First-principles data

Formula	Space group	Case	Functional	Remark	Result	experiment
MoNbN2	P-3m1	-4.5% uniaxial strain along [0001], other dimensions held	DFT-LDA	-	density of states within about 0.2 eV of the Fermi level 0.375 states/eV per atom; mean Fermi velocity 6.166 10⁵ m/s	-
Ga2ZnTe4	Aem2	-	r2SCAN+D3(BJ)	-	calculated band gap 1.10 eV	Ga2ZnTe4 (defect chalcopyrite, I-4): band gap 1.35 eV (298 K)
InYN2	P3m1	-	RPBE	without LO-TO splitting	top optical phonon 509 cm⁻¹	-
MgBa2B6O12	R-3	at 1.5 GPa	HSE06@PBE	-	calculated band gap 7.09 eV	MgBa2B6O12 (R-3) at ambient pressure: optical gap 6.97 eV (single crystal, UV transmission cut-off)
Al5C3N	P63mc	-	GGA-PBE	-	mean electron mass 0.34 electron masses	-
Ti2ZrHfO8	C222	-	PBE0	-	calculated band gap 4.43 eV	-
Ni4PdCoFe2	Pmmm	-	PET-OMat-S (machine-learned potential)	-	lowest optical phonon at the zone centre (negative if imaginary) 129.4 cm⁻¹	-
Zn2MgO3	Cm	Cm order with 44% unlike pairs	GGA-PBE	doubtful: it includes the strain energy of another functional's geometry	energy of formation -1.78 eV per atom	-
Ni2PtRu2Si10	R3m	-	PET-OMat-S (machine-learned potential)	-	shear modulus (Hill average) 32.31 GPa; Young's modulus (Hill average) 90.35 GPa; elastic constant C11 186.8 GPa; elastic constant C12 122.1 GPa; elastic constant C13 126.9 GPa; elastic constant C33 207.8 GPa	-
WCrO6	P21	-	GGA-PBEsol	-	density 5.318 g/cm³; mean distance to the nearest neighbour 1.714 Å; lattice constant a 3.921 Å; lattice constant b 7.527 Å; lattice constant c 7.021 Å; β of the conventional cell 90.01 °	-
Ni2NH	P-4m2	at 4 GPa	GGA-PBEsol	-	calculated band gap 0.00 eV	-
HfTiNbN3	Imm2	-	vdW-DF-C09	-	energy of formation -1.98 eV per atom	-
BiCd2	P6/mmm	-	GGA-PBE	-	density of states within about 0.2 eV of the Fermi level 0.488 states/eV per atom; mean Fermi velocity 9.339 10⁵ m/s	-
MnP-type NiSi	Pnma	-	SevenNet-l3i5 (machine-learned potential)	-	volume 12.2 Å³ per atom	volume 12.15 Å³/atom (diffraction)
WSTe	P1	-	PBE+D3(BJ)	-	energy relative to the R3m order with 40% unlike pairs -23.75 meV/atom	-
SnAuMgAg	F-43m	-	r2SCAN meta-GGA	-	volume 19.2 Å³ per atom	-
SnZnPSb	Pmm2	-	GGA-PBE	-	lowest optical phonon at the zone centre (negative if imaginary) -70.41 cm⁻¹	-
ZrSnSe4	Imma	+2% biaxial strain in the (100) plane, other dimensions held	MACE-MPA-0 (machine-learned potential)	-	energy relative to the unstrained cell 3.965 meV/atom; mean in-plane stress, positive in tension 1.075 GPa	-
Nb2TiCN2	I4mm	+1.6% uniaxial strain along [001]	GGA-PBEsol	-	density of states within about 0.2 eV of the Fermi level 0.405 states/eV per atom	-
BiSbI6	-	freestanding sheet	GGA-PBE	without LO-TO splitting	top optical phonon 158 cm⁻¹	-
wurtzite CdSe	P63mc	+1.6% biaxial strain in the (11-20) plane, other dimensions held	GGA-PBEsol	without LO-TO splitting	top optical phonon 174 cm⁻¹	-
BSb	P-6m2	-	DFT-LDA	-	bulk modulus 51 GPa	-
Nb3WS7Se	P3m1	-	GGA-PBE	doubtful	density of states within about 0.4 eV of the Fermi level 0.525 states/eV per atom	-
NiPtTi	Imm2	-	PET-OMat-S (machine-learned potential)	-	lowest optical phonon at the zone centre (negative if imaginary) 135.6 cm⁻¹	-
SnSSe	-	freestanding sheet	DFT-LDA	-	electron affinity 5.64 eV	-
In8P3As5	Pm	Pm order with 46% unlike pairs	SevenNet-0 (machine-learned potential)	without LO-TO splitting	top optical phonon 303 cm⁻¹	-
TaVC2	R-3m	+2.25% uniaxial strain along [0001]	TPSS	-	density of states within about 0.2 eV of the Fermi level 0.415 states/eV per atom; mean Fermi velocity 4.899 10⁵ m/s; energy relative to the unstrained cell 7.176 meV/atom; uniaxial stress, positive in tension 10.51 GPa	-
Al2Zn2Rb	I4/mmm	on the lattice of KZn2Al2	DFT-LDA	-	mean distance to the nearest neighbour 2.721 Å; mean distance from the Rb site to its 16 nearest neighbours 3.427 Å	-
Al3ScN4	P-43m	+1.6% uniaxial strain along [110]	GGA-PBE	-	density 3.227 g/cm³; mean distance to the nearest neighbour 1.948 Å; shortest distance from N to its first shell of neighbours 1.931 Å; longest distance from N to its first shell of neighbours 2.070 Å; mean transverse strain -0.475 %	-
La2YScO6	Pm	-	GGA-PBE	-	mean electron mass 0.66 electron masses	-
AlInCu2Te4	I-4	+2.4% uniaxial strain along [110]	PET-OMAD-S (machine-learned potential)	-	volume 28.6 Å³ per atom	-
MgGeO2	Amm2	at 5 GPa	GGA-PBEsol	-	calculated smallest direct gap 1.328 eV	-